Calculated properties

tetragonal barium ferroniobate (Ba2FeNbO6) (P4/mmm)
functional: DFT-PBE
average volume per atom: 14.0 Å^3/atom

trigonal Mg3Cd3S5Se (P3m1)
functional: DFT-PBEsol
average volume per atom: 24.2 Å^3/atom

rhombohedral AlBNAs (R3m), -0.75% isotropic strain within the (0001) plane
functional: CHGNet 0.3.0 (machine-learned potential)
average volume per atom: 12.9 Å^3/atom

diamond cubic elemental silicon
functional: MACE-MPA-0 (machine-learned potential)
average volume per atom: 20.4 Å^3/atom
experiment: volume = 20.02 Å³/atom (298 K, diffraction)

Ti2HfCN2 (P3m1), +1% biaxial strain in the (0001) plane
functional: DFT-PBE
average volume per atom: 10.8 Å^3/atom

rhombohedral CuPTe2 (R3m), external pressure of 4 GPa
functional: WC
remark: doubtful: it relaxed to a cell whose proportions differ from the given one's by over 8%
average volume per atom: 20.5 Å^3/atom

CdHfSi2O7 (C2)
functional: DFT-PBEsol
average volume per atom: 12.2 Å^3/atom

monoclinic GdLiGe2O6 (C2/c)
functional: PBE+U
average volume per atom: 13.7 Å^3/atom

tetragonal tantalum dioxide fluoride (TaO2F) (P4/mmm)
functional: DFT-PBE
average volume per atom: 15.5 Å^3/atom

rhombohedral Cu4PtCo2 (R3m), -2.4% isotropic strain within the (0001) plane
functional: EAM (force field)
average volume per atom: 11.7 Å^3/atom

Ta3SeI7 (P63mc), at 8 GPa
functional: PET-MAD-S 1.6+D3(BJ) (machine-learned potential)
average volume per atom: 26.3 Å^3/atom

orthorhombic zirconium titanate (ZrTiO4) (Pmma), -1.5% isotropic strain within the (001) plane
functional: DFT (r2SCAN)
average volume per atom: 12.7 Å^3/atom

Rh2P (Pnma)
functional: PET-OMat-S (machine-learned potential)
average volume per atom: 13.5 Å^3/atom
experiment: Rh2P (Fm-3m): volume = 13.85 Å³/atom (diffraction)

MgCdSn2O6 (R3), +0.75% biaxial strain in the (10-10) plane
functional: DFT-PBEsol
average volume per atom: 12.2 Å^3/atom

TiSnS4 (Imma)
functional: PET-OMAD-S (machine-learned potential)
average volume per atom: 21.1 Å^3/atom

tetragonal Sc2O2Se (I4/mmm), external pressure of 9 GPa
functional: DFT-PBEsol
average volume per atom: 13.4 Å^3/atom